At the r²SCAN level, Ba$_{2}$LuZrHO$_{5}$ (No. 26) shows a computed smallest valence-to-conduction band separation at the same k-point of 3.61 eV.

At the HSE06 level, Ni$_{2}$In$_{2}$O$_{7}$ (No. 227) shows a computed smallest valence-to-conduction band separation at the same k-point of 2.55 eV.

At the r2SCAN+rVV10 level, BaThO$_{3}$ (No. 62) shows a computed smallest valence-to-conduction band separation at the same k-point of 4.65 eV.

At the HSE06 level, Sr$_{2}$InTaO$_{6}$ (No. 14) shows a computed smallest valence-to-conduction band separation at the same k-point of 6.01 eV. Experimentally, Sr2InTaO6 (P21/c) has a band gap of 3.84 eV (powder, diffuse reflectance).